First-principles data

formula; space group; case; functional; remark; result; measured
c-boron nitride; -; uniaxially strained by +3.6% along [111]; PBEsol; -; "strain energy per atom 21.34 meV/atom; stress along the uniaxial loading direction (positive for tension) 31.34 GPa"; -
low cristobalite (silicon(IV) oxide); -; -; PBEsol; -; "VRH shear modulus G 39.79 GPa; Young's modulus E in the Hill approximation 61.21 GPa; C11 52.39 GPa; C12 2.93 GPa; C13 -7.13 GPa; C33 45.21 GPa"; shear modulus = 39.1 GPa (low cristobalite), Young's modulus = 65.2 GPa (Hill average of Brillouin-scattering elastic constants), C11 = 59.4 GPa (Brillouin scattering), C12 = 3.8 GPa (Brillouin scattering), C13 = -4.4 GPa (single crystal, Brillouin scattering), C33 = 42.4 GPa (single crystal, Brillouin scattering)
NaBaOH; P4/nmm; -; rMGGAC; doubtful; directional harmonic mean hole mass ⟨1/mh*⟩⁻¹ 1.519 m_0; -
CaPbSO6; P312; -; vdW-DF2; -; theoretical Eg^dir 1.148 eV; -
TiAgSn; F-43m; on the lattice of ScAgSn; OFR2; -; "electronic density of states near the Fermi level (within about 0.2 eV) 1.468 states/eV per atom; ⟨vF⟩ 1.107 10⁵ m/s; degree of spin polarisation around EF 84.35 %; largest local magnetic moment (spin contribution) 0.802 μ_B"; -
SnSiGe2; P3m1; at p = 1.5 GPa; PBEsol+SOC; -; electronic density of states near the Fermi level (within about 0.2 eV) 0.110 states/eV per atom; -
Sr2CrNbO6; C2/m; uniaxially strained by +2% along [010]; HSE06; not the ground state; volume 12.3 Å3/atom; -
BeAg2Br4; I-42m; -; r²SCAN; -; "crystal density 4.376 g/cm3; average nearest-neighbor distance 2.340 angstrom; lattice parameter along the a axis 6.204 angstrom; cell parameter along the c axis 10.73 angstrom; average distance from Br to the nearest atom 2.197 angstrom"; -
K3LuTa2O8; P-3m1; -; SevenNet-0 (machine-learned potential); -; volume 18.0 Å3/atom; -
TiPdCuIn; F-43m; -; PBEsol; -; room-temperature resistivity 56.6 μΩ cm; -
Li2PtGa; F-43m; -; LDA; -; "electronic density of states near the Fermi level (within about 0.2 eV) 0.339 states/eV per atom; ⟨vF⟩ 8.635 10⁵ m/s"; -
GaCl2I; P-1; at 1 GPa; rVV10; without LO-TO splitting; highest Γ-point phonon frequency 388 cm-1; -
Bi3SbS3Te3; Pm; -; PET-OMat-S+D3(BJ) (machine-learned potential); -; formation energy -0.32 eV atom⁻¹; -
SrClBr; R-3m; biaxial ε∥ = +0.5%, (11-20) plane; PBEsol; -; "lowest ω_opt(Γ) (< 0 if imaginary) 59.02 cm-1; average ε∞ 3.214; static refractive index n(0) averaged over directions 1.793"; -
Ca3AlGa2Si2NbO14; C2; uniaxially strained by -0.5% along [100]; r²SCAN+D3(BJ)-ATM; -; theoretical bandgap 4.30 eV; -
MgCdSe2; Pmn2_1; -; B3PW91; -; theoretical bandgap 2.26 eV; -
In5GaAs2Sb4; C2; -; PET-OMAD-S (machine-learned potential); -; lowest ω_opt(Γ) (< 0 if imaginary) 39.42 cm-1; -
LiAg3O2; Pn-3m; -; MACE-MPA-0 (machine-learned potential); -; ω_max(Γ) of the simulation cell 311.2 cm-1; -
BeHgCd2S4; R3m; -; SevenNet-l3i5 (machine-learned potential); -; "C44 13.16 GPa; Poisson's ratio (Voigt–Reuss–Hill average) 0.438; longitudinal sound velocity vl (polycrystalline) 3.630 km/s; vt (polycrystal) 1.204 km/s; θD from elastic constants 142.7 K"; -
VInAsF6; P3; -; r²SCAN; -; average electron effective mass 1.41 m_0; -
chalcopyrite CdSiAs2; I-42d; +1.5% shear strain between [110] and [001]; HSE06; without LO-TO splitting; highest Γ-point phonon frequency 396 cm-1; -
MgCdSeS; I41md; -; r²SCAN; -; "lattice parameter along the a axis 5.467 angstrom; cell parameter along the c axis 10.96 angstrom; crystal density 5.024 g/cm3; average nearest-neighbor distance 2.654 angstrom"; -
RuAsSe; P21/c; -; r²SCAN; -; volume 17.7 Å3/atom; -
Li2ZnBr3Cl; Cm; -; SG4; -; formation energy -1.32 eV atom⁻¹; -
rhombohedral lanthanum iron oxide; R-3c; -; r²SCAN; -; "lattice parameter along the a axis 5.611 angstrom; cell parameter along the c axis 13.44 angstrom; crystal density 6.599 g/cm3; average nearest-neighbor distance 2.088 angstrom; min. Fe–1NN distance 2.011 angstrom; distance from Fe to its farthest first-shell neighbor 2.011 angstrom"; LaFeO3 (perovskite, Pnma): density = 6.631 g/cm³ (from unit-cell volume)
FeRu3; C2/m; -; MACE-MPA-0 (machine-learned potential); not the ground state; "VRH shear modulus G 150.5 GPa; Young's modulus E in the Hill approximation 374.8 GPa; Poisson's ratio (Voigt–Reuss–Hill average) 0.245; longitudinal sound velocity vl (polycrystalline) 6.343 km/s; vt (polycrystal) 3.687 km/s; θD from elastic constants 512.0 K"; -
PbPtO4; P2/m; in the SnPtO4 lattice; AM05; -; theoretical bandgap 0.15 eV; -
Al3VO4Cl4; Fmm2; in the Sc3VO4Cl4 lattice; rVV10; -; lowest ω_opt(Γ) (< 0 if imaginary) -46.09 cm-1; -
HfZr3CN3; Pmm2; -; HSE03; -; volume 12.1 Å3/atom; -
AgZn4; C2/m; -; r²SCAN; -; volume 14.8 Å3/atom; -
B2PSb; R3m; biaxial ε∥ = +1.5%, (11-20) plane; r²SCAN50; -; theoretical bandgap 2.81 eV; -
GaPOTeSe2; P1; -; r²SCAN; without LO-TO splitting; highest Γ-point phonon frequency 954 cm-1; -